Calculated properties

| formula | space group | system | method | remark | result | experiment |
|---|---|---|---|---|---|---|
| F3 Li1 O1 Ti1 | P1 | - | r2SCAN | - | volume per atom 13.0 Å3/atom | - |
| Mn2 O6 W1 | P6_322 | - | r2SCAN+U+rVV10 | - | volume per atom 11.2 Å3/atom | - |
| SrZnF4 | I41/a | - | r2SCAN0 | - | enthalpy of formation -3.51 eV/atom | - |
| B6 Co8 Cu3 Ni12 | Fm-3m | - | PBEsol | - | highest magnetic moment on any atom 0.86 μB; volume magnetization μ0M 0.39 T; absolute value of the spin polarization at EF 55 %; lowest energy among non-FM spin configurations, referenced to FM 19 meV per magnetic atom | - |
| Ca2 Ga2 O5 | Ima2 | - | r2SCAN | - | theoretical VBM–CBM gap 3.00 eV | - |
| In5 Rh1 Y1 | P4/mmm | - | r2SCAN | - | volumetric mass density 7.97 g/cm³; energy above the convex hull of competing phases -24 meV per atom; crystal binding energy relative to isolated atoms 3.62 eV/atom; DOS(EF) 0.30 per eV per atom | - |
| Cl5 N1 Re1 | P-1 | - | r2SCAN+rVV10 | - | net magnetization 0.00 μB per atom | - |
| CaPb3N | Pm-3m | - | PBE | - | net magnetization 0.09 μB per atom | - |
| K1 O2 Pb1 | R-3m | - | r2SCAN+rVV10 | - | volumetric mass density 6.87 g/cm³; energy above the convex hull of competing phases 127 meV per atom; crystal binding energy relative to isolated atoms 3.70 eV/atom; DOS(EF) 0.49 per eV per atom | - |
| Ag1 In1 P2 Se6 | R3 | - | vdW-DF-cx | - | volumetric mass density 5.28 g/cm³ | - |
| Hf3N4 | Cmc21 | - | PBE | - | theoretical direct band gap 2.98 eV | Hf3N4 (cubic Th3P4 type, I-43d): band gap = 1.8 eV (nearly direct; spectroscopy combined with theory, soft X-ray spectroscopy) |
| O3 Pt1 Sr1 | R-3 | - | r2SCAN | - | volume per atom 14.1 Å3/atom | - |
| RbLiS | P4/nmm | - | r2SCAN | - | volume per atom 23.6 Å3/atom | volume = 23.67 Å³/atom (diffraction) |
| Co7 H1 | R-3 | - | r2SCAN | - | net magnetization 1.61 μB per atom | - |
| F1 Fe1 H2 O2 | C2 | - | r2SCAN | - | enthalpy of formation -1.56 eV/atom | - |
| Bi3 Pt2 Sn4 | R-3m | - | r2SCAN | - | volumetric mass density 10.24 g/cm³; energy above the convex hull of competing phases 76 meV per atom; crystal binding energy relative to isolated atoms 3.69 eV/atom; DOS(EF) 0.46 per eV per atom | - |
| K6 Mn7 O18 Sb3 | P-1 | gap: HSE06, wavelength: 589, thickness: 500 | r2SCAN+U with independent particles and HSE06's gap | - | linear absorption coefficient at a wavelength of 589 nm 0.05 per μm; maximum theoretical power conversion efficiency (PCE) of a solar absorber layer 500 nm thick 5.6 %; independent-particle electronic dielectric constant 3.35 | - |
| Ag1 Ca1 O2 | C2/m | - | r2SCAN | - | theoretical direct band gap 0.98 eV | - |
| Ag2 Ge1 S4 Zn1 | I-42m | - | r2SCAN | - | enthalpy of formation -0.46 eV/atom | Ag2 Ge1 S4 Zn1 (phase not stated): formation enthalpy = -448.9 kJ/mol (298.15 K, from equilibrium with GeS, Ge and ZnS, extrapolated from about 500 K, EMF of galvanic cells) |
| Cs3 F6 Sb1 | R3 | - | r2SCAN | - | volume per atom 23.6 Å3/atom | - |
| CuCr2Se2SCl | P41 | - | r2SCAN | - | volume per atom 19.3 Å3/atom | - |
| Al2 O11 Si4 | P1 | - | r2SCAN | - | energy above the convex hull of competing phases 26 meV per atom | - |
| Na2O | I4/mmm | - | r2SCAN | - | enthalpy of formation -1.31 eV/atom | Na2O (Fm-3m): formation enthalpy = -414.22 kJ/mol (298.15 K) |
| Al2 Ba1 Se4 | I422 | gap: HSE06, wavelength: 589, thickness: 500 | an independent-particle absorption spectrum (r2SCAN+rVV10, shifted to HSE06's gap) | - | theoretical absorption onset relative to the band gap 0.12 eV; difference in optical absorption threshold between polarizations 0.08 eV; linear absorption coefficient at a wavelength of 589 nm 0.00 per μm; maximum theoretical power conversion efficiency (PCE) of a solar absorber layer 500 nm thick 0.0 %; real refractive index (589 nm) 2.31; birefringence (λ = 589 nm) 0.082 | - |
| monoclinic barium bismuthate | C2/m | - | r2SCAN+rVV10 | - | enthalpy of formation -2.07 eV/atom | - |
| Fe1 H3 K1 | P6_3/mmc | no spin | PBE | - | enthalpy of formation -0.08 eV/atom | - |
| Mn1 Ni3 O8 Zn2 | R-3m | - | r2SCAN | - | highest magnetic moment on any atom 2.54 μB; volume magnetization μ0M 0.59 T; absolute value of the spin polarization at EF 100 %; lowest energy among non-FM spin configurations, referenced to FM 10 meV per magnetic atom | - |
| Cu2 Fe4 O9 Tl4 | C2 | - | r2SCAN | - | enthalpy of formation -1.20 eV/atom | - |
| H3 I1 Li1 N1 | Cmc2_1 | - | optB86b-vdW | - | theoretical VBM–CBM gap 4.06 eV | - |
| C2 Ca1 Fe1 N2 | R-3m | - | HSE06 | - | Eg^HSE06 0.00 eV | - |
| F24 Fe8 K3 | Cmmm | - | r2SCAN+U+rVV10 | the magnetic order is undecided | net magnetization 0.00 μB per atom | - |
| Cl2 Eu2 Hf1 O4 | I4/mmm | - | r2SCAN | the magnetic order is undecided | net magnetization 0.00 μB per atom | - |